First-principles data

Bi2SeS2 [Pnma] by r2SCAN+rVV10 → modulus of rigidity (G) 17 GPa, Young's modulus (Y) 43 GPa
Al2 Ga1 N3 [I4̄m2], temperature: 300 by r²SCAN → c-axis lattice thermal conductivity at room temperature from the Boltzmann transport equation with r2SCAN 82.00 W/m·K
Ga2 Se5 [P2₁2₁2] by r2SCANh (remark: without LO-TO splitting) → highest optical phonon frequency at Γ 294 cm-1
O27 Pt8 Y8 [Cm] by DD-r2SCANH with spin-orbit coupling → calculated E_g 2.25 eV
NaGaSnP2 [P63mc], temperature: 300 by Boltzmann equation in PET-MAD, on a structure that the potential relaxed and DFT didn't → average lattice thermal conductivity at room temperature from the Boltzmann transport equation with a machine-learned potential 5.94 W/m·K, κ_L along the highest-κ_L direction (BTE, MLIP, 300 K) 8.15 W/m·K, lowest directional lattice thermal conductivity at room temperature from the Boltzmann transport equation with a machine-learning interatomic potential 1.53 W/m·K, ratio of κ_L along the most conductive direction to that along the least conductive at room temperature (Boltzmann transport, ML interatomic potential) 5.32, mean lattice contribution to the thermal conductivity at room temperature with all elements monoisotopic (Boltzmann equation, machine-learnt potential) 6.20 W/m·K, mean relative phonon linewidth at room temperature (BTE, machine-learning potential) 1.75 %
In4 S1 Te2 [R3̄m] by r2SCAN+rVV10 → total magnetic moment per atom 0.00 Bohr magnetons per atom
Al1 B1 Be1 S4 [I4̄] by r²SCAN → average volume per atom 16.4 Å³ per atom
Cu4TiS4 [I-42m] by HSE06 → average volume per atom 17.7 Å³ per atom
Al2 O4 Rb1 Tl1 [Pbca], temperature: 300 by Boltzmann equation in r2SCAN → mean phonon Γ/ω (r2SCAN, 300 K) 4.9 %, off-diagonal share of κ_lat at room temperature with the r2SCAN meta-GGA 52 %
O4 Pt1 Ti1 [I4₁md] by HSE06 → calculated E_g^dir 2.36 eV
PbCeN [P4/nmm] by r²SCAN → bulk elastic modulus 61 GPa
spinel MnCr₂S₄ (100) by r²SCAN (remark: may be polar) → surface energy γ 0.86 J m-2
O2 S1 Sc2 [P3̄m1] by r²SCAN → average volume per atom 13.5 Å³ per atom; vs observed: O2 S1 Sc2 (P63/mmc): volume = 13.43 Å³/atom (diffraction)
Hg1 Sr1 Zn4 (112̄0) [P6̄m2] by r²SCAN → work function 3.66 eV
In4 Sn1 [R3̄m] by r2SCAN+rVV10 → ρ_calc 7.38 g/cm3, cohesive energy of the solid 2.77 eV/atom, density of states at the Fermi level 0.47 per eV per atom
La1 Ni2 P2 [I4/mmm] by r²SCAN → ρ_calc 6.84 g/cm3, energy relative to competing phases 20 meV atom⁻¹, cohesive energy of the solid 5.05 eV/atom, density of states at the Fermi level 0.38 per eV per atom
ullmannite-type IrSbSe [P213] by r²SCAN → average volume per atom 20.1 Å³ per atom
Ag1 Al1 As4 Si2 [I4̄], temperature: 600, bands: hse06, carriers: electrons, doping: 19 by AMSET without the carriers' screening of phonons (r2SCAN's bands fitted to HSE06's, with spin-orbit coupling) → Fröhlich scattering rate for electrons in the pristine material at 600 K 13.2 per ps, Seebeck coefficient calculated with AMSET at 600 K and an electron concentration of 10¹⁹ cm⁻³ -279 μV K⁻¹
Ag2InAlTe4 [I-4] by r2SCAN+rVV10 → ρ_calc 5.66 g/cm3, energy relative to competing phases 0 meV atom⁻¹, cohesive energy of the solid 3.20 eV/atom
Sc6O5N [C2/m], (110) surface by r²SCAN → surface energy γ 1.40 J m-2
Ca1 Ge2 Tc2 [Imma] by r²SCAN → ρ_calc 6.73 g/cm3, energy relative to competing phases 21 meV atom⁻¹, cohesive energy of the solid 4.85 eV/atom, density of states at the Fermi level 0.43 per eV per atom
As2 Cu1 Lu1 Zn1 (011) [Pnma] by r²SCAN → surface energy γ 0.66 J m-2
C1 V2 [P3̄m1] by isotropic Eliashberg theory in r2SCAN → superconducting critical temperature T_c from the isotropic Eliashberg equations 0.0 K
Br4 Cd1 Na2 [Cmmm] by r2SCAN+rVV10 → formation energy from the elements -1.47 eV/atom